Computed values

- Ge2BiSbSe6 [Cm]: PET-MAD-S 1.6 (machine-learned potential) lowest q = 0 optical phonon frequency ν$_{opt}$ (minus sign if imaginary) 34.01 cm⁻¹
- rhombohedral Ru$_3$Ir$_2$Ni$_2$ [R$\bar{3}$m], under biaxial strain of +2% in the (10$\bar{1}$0) plane: LDA average DOS within approximately ±0.2 eV of the Fermi level 1.354 states/eV per atom
- monoclinic HfSn$_4$S$_8$Se$_2$ [C2/m]: rev-vdW-DF2 enthalpy of formation -0.68 eV/atom
- monoclinic Pb$_8$S$_5$SeTe$_2$ [P2/m]: r2SCAN (remark: doubtful) directionally averaged hole effective mass (harmonic mean) 0.131 m₀
- L12 VPd$_3$, under biaxial strain of +1% in the (001) plane: AM05 mean atomic volume 14.2 A^3/atom [experiment: unstrained VPd3 (I4/mmm): volume = 14.34 Å³/atom (diffraction)]
- tetragonal Be$_2$CdZn$_2$Se$_5$ [I$\bar{4}$m2]: LAK (remark: doubtful: it includes the strain energy of another functional's geometry) enthalpy of formation -0.81 eV/atom
- CsLaSn2O6 [P4/mmm], -1% uniaxial strain along [001]: PBE0@PBE calculated bandgap energy 3.42 eV
- cubic Hg$_3$PbTe$_4$ [P$\bar{4}$3m]: WC mean atomic volume 36.6 A^3/atom
- C5FeSe5 [C2/c], +2% biaxial strain in the (100) plane, other dimensions held: r²SCAN+rVV10 ⟨d$_{NN}$⟩ 1.692 Å, d$_{min}$(C–first shell) 1.681 Å, longest center-to-vertex distance in the C coordination polyhedron 1.787 Å
- orthorhombic Hf$_3$ZnO [Cmcm]: r²SCAN+rVV10 average DOS within approximately ±0.2 eV of the Fermi level 0.514 states/eV per atom
- rhombohedral MgB$_2$GeO$_6$ [R$\bar{3}$]: DD-PBE0 calculated bandgap energy 7.97 eV
- cubic Ti$_3$Si [Fm$\bar{3}$m]: LDA (VWN) (remark: doubtful: the smearing may have much effect on the result) total magnetic moment per atom 0.08 μ_B/atom
- cubic NbRu$_2$Mg [Fm$\bar{3}$m]: r2SCAN elastic stiffness coefficient c$_{44}$ 87.41 GPa, ν$_{VRH}$ 0.308, longitudinal sound velocity v$_l$ (polycrystalline) 6.057 km/s, speed of sound (shear waves, polycrystal) 3.192 km/s, Θ$_D$ (elastic) 429.6 K
- cubic V$_6$CuCo [Pm$\bar{3}$]: PBEsol (remark: doubtful: the average over energy may be far from the value at the Fermi level itself, and can even change the other way) average DOS within approximately ±0.2 eV of the Fermi level 1.081 states/eV per atom
- tetragonal Mn$_2$Fe$_3$Co$_5$ [P4/mmm]: PBEsol+SOC calculated bandgap energy 0.00 eV
- hexagonal LaCuO$_2$ [P6$_3$/mmc]: r2SCAN (remark: doubtful) directionally averaged hole effective mass (harmonic mean) 2.095 m₀